Computed values

magnesium zinc oxide (MgZn₄O₅) [No. 8], (100) in-plane biaxial strain of -0.5%; HSE06@PBE; calculated Eg: 2.90 eV [lab value: Mg0.2Zn0.8O (wurtzite, P63mc): band gap = 3.58 eV (film, 300 K, UV-Vis transmittance and reflectance)]
Ge₉C [No. 44]; PBE+rVV10L (remark: doubtful); N(E) within ~0.2 eV of EF: 0.057 states/eV per atom
NbMoCo₆ intermetallic [No. 187], uniaxial [0001] strain of -1.5%; DFT-PBE; a-axis length: 5.151 Å; unit cell dimension c: 4.054 Å; theoretical density: 9.667 g/cm^3; ⟨dNN⟩: 2.482 Å; minimum first-shell distance around Co: 2.440 Å; d_max from Co to its first coordination shell: 2.712 Å
NaCl-type ScSb; DFT-PBE (remark: without LO-TO splitting); maximum zone-center phonon frequency (no LO-TO splitting): 207 cm⁻¹
Mo [Fm-3m]; DFT (r2SCAN); volume per atom: 15.9 Å^3/atom [lab value: Mo (Im-3m): volume = 15.59 Å³/atom (diffraction)]
indium aluminum oxide (InAlO₃) [No. 161], uniaxial ε_[11̄00] = +2%, ε⊥ = 0; DFT (LDA); calculated minimum direct band gap: 2.300 eV
Ti₆BSi₂ [No. 189], +1.5% [11̄00]/[0001] shear strain; DFT (r2SCAN); Fermi-level density of states: 0.525 states/eV per atom; strain energy Es: 1.306 meV per atom; shear component of the stress tensor: 1.917 GPa
Cu2InAlO4 [P-3m1], on the lattice of Cu2GaAlO4; DFT-PBE; calculated minimum direct band gap: 1.521 eV
Au₂Ni₃Sn₂ intermetallic [No. 8], uniaxial [010] strain of -2.4%; PET-OMat-S (machine-learned potential); strain energy Es: 2.313 meV per atom; tension-positive uniaxial stress: -1.776 GPa
Sr2AlTaO6 [P4/mmm], +1.5% biaxial strain in the (110) plane; DFT-PBEsol (remark: doubtful); electron effective mass: 0.40 m₀
GaAlNAs [No. 156]; SevenNet-0 (machine-learned potential); minimum optical phonon frequency ω_min at the Γ point (imaginary modes negative): 89.39 cm⁻¹
strontium titanium zirconium oxide (Sr₃Ti₂ZrO₉) [No. 123]; DFT (LDA); ΔEf: -3.79 eV atom⁻¹
SnHgSe2 [Cm], -0.5% biaxial strain in the (001) plane; PBE+D3(BJ); volume per atom: 26.3 Å^3/atom
TiCl4 [P2/c]; PBE+D3(BJ); volume per atom: 24.8 Å^3/atom [lab value: TiCl4 (P21/c): volume = 29.62 Å³/atom (150 K, diffraction)]
AgAu₂Sn intermetallic [No. 25], uniaxial ε_[010] = +3.6%, ε⊥ = 0; DFT (r2SCAN) (remark: doubtful: the k-mesh, or the interpolation on it, may be too coarse); strain energy Es: 9.225 meV per atom; tension-positive uniaxial stress: 3.801 GPa
Sn₃GeSi₂N₈ [No. 44], +1.12% [001]/[010] shear strain; DFT-PBEsol; ⟨dNN⟩: 1.949 Å; minimum first-shell distance around Sn: 2.015 Å; d_max from Sn to its first coordination shell: 2.156 Å
Y3Al2BN6 [P3m1]; LAK; volume per atom: 13.9 Å^3/atom
rutile TiO₂ [No. 136], (001) in-plane biaxial strain of -0.5%; DFT (r2SCAN); calculated Eg: 2.22 eV [lab value: unstrained TiO2 (rutile, P42/mnm): band gap = 3.0 eV (bulk)]
titanium molybdenum tantalum sulfide (TiMo₂TaS₈) [No. 25]; DFT (r2SCAN) (remark: doubtful: it includes the strain energy of another functional's geometry); ΔEf: -1.08 eV atom⁻¹
CsCl-type CoAl; LAK; N(E) within ~0.2 eV of EF: 0.324 states/eV per atom; Fermi-surface average of vF: 2.760 10⁵ m/s; unscreened plasma energy averaged over polarisation directions: 3.410 eV; direction-averaged ρλ: 22.98 10⁻¹⁶ Ω m²
Co₃In₂ intermetallic [No. 164]; SevenNet-0 (machine-learned potential) (remark: not the ground state); ΔEf: 0.19 eV atom⁻¹
ZrSn3O8 [P2]; DFT-PBE; mh* (harmonic average over directions): 2.898 m₀
In₃PAs₂ [No. 156], ordering with P3m1 symmetry, 33% of pairs unlike; DFT-PBE; calculated Eg: 0.00 eV [lab value: In3PAs2 (alloy, F-43m): band gap = 0.7 eV (0 K, transmission edge and photoluminescence)]
magnesium tin oxide (MgSnO₂) [No. 74]; r2SCAN+D3(BJ); volume per atom: 16.3 Å^3/atom